First-principles data

With r2SCAN+U, we obtain for SrMnSeO$_6$ in P312 a largest atom-resolved magnetic moment of 2.58 Bohr magnetons, a saturation magnetic polarisation J$_s$ of 0.00 T and a ferromagnetic stabilization energy relative to the lowest competing magnetic order of -1 meV per magnetic atom.
Calculations on RbCeTe$_2$ in R-3m with r2SCAN+rVV10 yield a largest atom-resolved magnetic moment of 1.04 Bohr magnetons, a saturation magnetic polarisation J$_s$ of 0.00 T and a ferromagnetic stabilization energy relative to the lowest competing magnetic order of -1 meV per magnetic atom.
Calculations on Cr$_7$(PO$_4$)$_6$ in P-1 with r2SCAN+U yield a largest atom-resolved magnetic moment of 3.13 Bohr magnetons, a saturation magnetic polarisation J$_s$ of 0.00 T and a ferromagnetic stabilization energy relative to the lowest competing magnetic order of -18 meV per magnetic atom.
With r2SCAN+U+rVV10, we obtain for TlMn2Cl6 in P-31m a largest atom-resolved magnetic moment of 4.40 Bohr magnetons, a saturation magnetic polarisation J$_s$ of 0.00 T and a ferromagnetic stabilization energy relative to the lowest competing magnetic order of -14 meV per magnetic atom.
Calculations on PaPb$_3$ in Pm-3m with r2SCAN yield a largest atom-resolved magnetic moment of 1.30 Bohr magnetons, a saturation magnetic polarisation J$_s$ of 0.00 T, a modulus of the electron spin polarization P(E$_F$) of 0.00 % and a ferromagnetic stabilization energy relative to the lowest competing magnetic order of -59 meV per magnetic atom.
With r2SCAN+U, we obtain for Mn3Pt34O40 in I4/mmm (remark: the magnetic order is undecided) a largest atom-resolved magnetic moment of 4.08 Bohr magnetons, a saturation magnetic polarisation J$_s$ of 0.11 T, a modulus of the electron spin polarization P(E$_F$) of 5 % and a ferromagnetic stabilization energy relative to the lowest competing magnetic order of -1 meV per magnetic atom.
Calculations on Co3Pd4 in C2/m with r2SCAN yield a largest atom-resolved magnetic moment of 2.24 Bohr magnetons, a saturation magnetic polarisation J$_s$ of 0.92 T, a modulus of the electron spin polarization P(E$_F$) of 66 % and a ferromagnetic stabilization energy relative to the lowest competing magnetic order of 63 meV per magnetic atom.
With HSE06, we obtain for BaSrZrNbO$_6$ in F-43m a largest atom-resolved magnetic moment of 0.18 Bohr magnetons and a saturation magnetic polarisation J$_s$ of 0.04 T.
Calculations on Sr2RhO4 in I4/mmm with r2SCAN (remark: the magnetic order is undecided) yield a largest atom-resolved magnetic moment of 0.59 Bohr magnetons, a saturation magnetic polarisation J$_s$ of 0.14 T, a modulus of the electron spin polarization P(E$_F$) of 91 % and a ferromagnetic stabilization energy relative to the lowest competing magnetic order of 1 meV per magnetic atom.
Calculations on Sc$_3$GaS in Cmcm with r2SCAN (remark: the magnetic order is undecided) yield a largest atom-resolved magnetic moment of 0.05 Bohr magnetons, a saturation magnetic polarisation J$_s$ of 0.03 T, a modulus of the electron spin polarization P(E$_F$) of 1 % and a ferromagnetic stabilization energy relative to the lowest competing magnetic order of 1 meV per magnetic atom.
With r2SCAN, we obtain for Ti3Cu4Al2 in I4/mmm (remark: the magnetic order is undecided) a largest atom-resolved magnetic moment of 0.63 Bohr magnetons, a saturation magnetic polarisation J$_s$ of 0.07 T, a modulus of the electron spin polarization P(E$_F$) of 5 % and a ferromagnetic stabilization energy relative to the lowest competing magnetic order of 0.0 meV per magnetic atom.
With r2SCAN, we obtain for Bi$_3$FeO$_7$ in P2$_1$ a largest atom-resolved magnetic moment of 3.73 Bohr magnetons, a saturation magnetic polarisation J$_s$ of 0.00 T and a ferromagnetic stabilization energy relative to the lowest competing magnetic order of -64.2 meV per magnetic atom.
Calculations on gupeiite (Fe$_3$Si) with r2SCAN yield a largest atom-resolved magnetic moment of 2.65 Bohr magnetons, a saturation magnetic polarisation J$_s$ of 1.72 T, a modulus of the electron spin polarization P(E$_F$) of 40 % and a ferromagnetic stabilization energy relative to the lowest competing magnetic order of 80 meV per magnetic atom. Experiment gives it an ordered moment of 1.2 μB (for Fe) and a saturation magnetisation of 1.24 T.
Calculations on Sc3ZrO in R3m with r2SCAN (remark: the magnetic order is undecided) yield a largest atom-resolved magnetic moment of 0.33 Bohr magnetons, a saturation magnetic polarisation J$_s$ of 0.00 T, a modulus of the electron spin polarization P(E$_F$) of 0.00 % and a ferromagnetic stabilization energy relative to the lowest competing magnetic order of -3 meV per magnetic atom.
Calculations on Mg30FeSnO32 in P4/mmm with r2SCAN+U yield a largest atom-resolved magnetic moment of 3.30 Bohr magnetons, a saturation magnetic polarisation J$_s$ of 0.00 T and a ferromagnetic stabilization energy relative to the lowest competing magnetic order of -4 meV per magnetic atom.
With r2SCAN+U, we obtain for columbite FeNb$_2$O$_6$ (remark: the magnetic order is undecided) a largest atom-resolved magnetic moment of 3.48 Bohr magnetons, a saturation magnetic polarisation J$_s$ of 0.00 T and a ferromagnetic stabilization energy relative to the lowest competing magnetic order of 0.0 meV per magnetic atom. Experimentally, FeNb2O6 (Pbcn) has an ordered moment of 3.87 μB (for Fe, 4.2 K).
With r2SCAN, we obtain for PuFeAl in P-62m (remark: the magnetic order is undecided) a largest atom-resolved magnetic moment of 4.91 Bohr magnetons, a saturation magnetic polarisation J$_s$ of 0.70 T and a modulus of the electron spin polarization P(E$_F$) of 51 %.
With r2SCAN+U, we obtain for VSb$_2$O$_5$ in Pnma a largest atom-resolved magnetic moment of 0.69 Bohr magnetons, a saturation magnetic polarisation J$_s$ of 0.00 T and a ferromagnetic stabilization energy relative to the lowest competing magnetic order of -3 meV per magnetic atom.
With r2SCAN+rVV10, we obtain for ScMnSi in P-62m a largest atom-resolved magnetic moment of 3.36 Bohr magnetons, a saturation magnetic polarisation J$_s$ of 0.00 T, a modulus of the electron spin polarization P(E$_F$) of 0.00 % and a ferromagnetic stabilization energy relative to the lowest competing magnetic order of -70 meV per magnetic atom.
With r2SCAN+U, we obtain for SrCaCu(PO$_4$)$_2$ in P-1 a largest atom-resolved magnetic moment of 0.70 Bohr magnetons, a saturation magnetic polarisation J$_s$ of 0.00 T and a ferromagnetic stabilization energy relative to the lowest competing magnetic order of -1 meV per magnetic atom.
Calculations on Zr3TlO in Pm-3m with r2SCAN yield a largest atom-resolved magnetic moment of 0.25 Bohr magnetons, a saturation magnetic polarisation J$_s$ of 0.25 T, a modulus of the electron spin polarization P(E$_F$) of 6 % and a ferromagnetic stabilization energy relative to the lowest competing magnetic order of 7.1 meV per magnetic atom.
Calculations on NiUSe$_3$ in Pnma with r2SCAN (remark: the magnetic order is undecided) yield a largest atom-resolved magnetic moment of 2.03 Bohr magnetons, a saturation magnetic polarisation J$_s$ of 0.22 T, a modulus of the electron spin polarization P(E$_F$) of 69 % and a ferromagnetic stabilization energy relative to the lowest competing magnetic order of 3 meV per magnetic atom.
With r2SCAN, we obtain for Hf$_6$CN$_2$ in P-31m a largest atom-resolved magnetic moment of 0.04 Bohr magnetons, a saturation magnetic polarisation J$_s$ of 0.07 T and a modulus of the electron spin polarization P(E$_F$) of 3 %.
With r2SCAN+rVV10, we obtain for La$_3$Y$_2$Bi$_3$ in P6$_3$/mcm (remark: the magnetic order is undecided) a largest atom-resolved magnetic moment of 0.36 Bohr magnetons, a saturation magnetic polarisation J$_s$ of 0.00 T, a modulus of the electron spin polarization P(E$_F$) of 0.00 % and a ferromagnetic stabilization energy relative to the lowest competing magnetic order of -1 meV per magnetic atom.